Computed values

We ran r2SCAN on BaLa2ZnO5 (I4/mcm) and found that its r2SCAN-BTE phonon thermal conductivity at 300 K, maximised over all directions is 2.80 W m-1 K-1. In the lab, CuGaTe2 (I-42d) shows a thermal conductivity of 5.5 W/(m K) (polycrystal, 97% dense, 300 K, absolute steady-state method). When chalcopyrite CuGaTe2 (I-42d, no. 122) (temperature: 300) is calculated with r2SCAN, the r2SCAN-BTE phonon thermal conductivity at 300 K, maximised over all directions is 11.86 W m-1 K-1, the isotopically pure average lattice thermal conductivity at 300 K (r2SCAN, BTE) is 12.08 W m-1 K-1, the four-phonon scattering fraction for heat-carrying modes at 300 K from the Boltzmann transport equation with r2SCAN is 14.9 %, the mean free path above which phonons carry half of the heat at 300 K (Boltzmann transport, r²SCAN) is 176.6 nm, the aa component of the lattice thermal conductivity tensor at 300 K (BTE with r2SCAN force constants) is 11.83 W m-1 K-1 and the b-axis κ_l at T = 300 K obtained by solving the BTE with the r²SCAN functional is 11.83 W m-1 K-1. We ran r2SCAN on BeCdSn2As4 (I-4) and found that its r2SCAN-BTE phonon thermal conductivity at 300 K, maximised over all directions is 13.02 W m-1 K-1. When Mg4CdSe5 (P3m1, no. 156) is calculated with r2SCAN, the r2SCAN-BTE phonon thermal conductivity at 300 K, maximised over all directions is 10.94 W m-1 K-1. When Ge3As2P (C2/m, no. 12) is calculated with r2SCAN+rVV10, the r2SCAN-BTE phonon thermal conductivity at 300 K, maximised over all directions is 33.63 W m-1 K-1. When AgZn2AlTe4 (I-42m, no. 121) is calculated with r2SCAN, the r2SCAN-BTE phonon thermal conductivity at 300 K, maximised over all directions is 4.66 W m-1 K-1. When GeO (P212121, no. 19) is calculated with r2SCAN, the r2SCAN-BTE phonon thermal conductivity at 300 K, maximised over all directions is 2.73 W m-1 K-1. When Sn2SeS (P21/c, no. 14) (temperature: 300) is calculated with r2SCAN+rVV10, the r2SCAN-BTE phonon thermal conductivity at 300 K, maximised over all directions is 2.38 W m-1 K-1, the isotopically pure average lattice thermal conductivity at 300 K (r2SCAN, BTE) is 1.62 W m-1 K-1, the four-phonon scattering fraction for heat-carrying modes at 300 K from the Boltzmann transport equation with r2SCAN is 10.0 %, the mean free path above which phonons carry half of the heat at 300 K (Boltzmann transport, r²SCAN) is 21.1 nm, the aa component of the lattice thermal conductivity tensor at 300 K (BTE with r2SCAN force constants) is 2.38 W m-1 K-1 and the b-axis κ_l at T = 300 K obtained by solving the BTE with the r²SCAN functional is 1.33 W m-1 K-1. We ran r2SCAN on AgZn2GaO4 (I-42m, no. 121) and found that its r2SCAN-BTE phonon thermal conductivity at 300 K, maximised over all directions is 3.85 W m-1 K-1. When Mg2InPN4 (Pmn21, no. 31) is calculated with r2SCAN, the r2SCAN-BTE phonon thermal conductivity at 300 K, maximised over all directions is 33.71 W m-1 K-1. When AgCuHgSiS4 (Pc, no. 7) (temperature: 300) is calculated with r2SCAN+rVV10, the r2SCAN-BTE phonon thermal conductivity at 300 K, maximised over all directions is 0.64 W m-1 K-1, the isotopically pure average lattice thermal conductivity at 300 K (r2SCAN, BTE) is 0.60 W m-1 K-1, the four-phonon scattering fraction for heat-carrying modes at 300 K from the Boltzmann transport equation with r2SCAN is 30.2 %, the mean free path above which phonons carry half of the heat at 300 K (Boltzmann transport, r²SCAN) is 29.7 nm, the aa component of the lattice thermal conductivity tensor at 300 K (BTE with r2SCAN force constants) is 0.59 W m-1 K-1 and the b-axis κ_l at T = 300 K obtained by solving the BTE with the r²SCAN functional is 0.59 W m-1 K-1. We ran r2SCAN on CaBi4O9 (P2/c, no. 13) and found that its r2SCAN-BTE phonon thermal conductivity at 300 K, maximised over all directions is 1.85 W m-1 K-1. We ran r2SCAN on Cu2CdGeSe3S (Cm, no. 8) and found that its r2SCAN-BTE phonon thermal conductivity at 300 K, maximised over all directions is 4.40 W m-1 K-1. When chalcopyrite MgSnAs2 is calculated with r2SCAN+rVV10, the r2SCAN-BTE phonon thermal conductivity at 300 K, maximised over all directions is 13.42 W m-1 K-1. When CdP4 (P21/c, no. 14) is calculated with r2SCAN+rVV10, the r2SCAN-BTE phonon thermal conductivity at 300 K, maximised over all directions is 1.71 W m-1 K-1. We ran r2SCAN on Ca2SnO4 (Pbam, no. 55) and found that its r2SCAN-BTE phonon thermal conductivity at 300 K, maximised over all directions is 16.93 W m-1 K-1.